Computed values

Measurements on Ti3Ni4 (R-3) find a volume of 13.03 Å³/atom (293 K, diffraction).
Task: estimate the HSE12s result for Ti3Ni4 (I4/mmm).
Answer: atomic volume 12.8 A^3/atom

Q: What does optB88-vdW give for SrCu2O2 (I41/amd)?
A: The hole effective mass (harmonic mean over directions) is 0.696 m_0.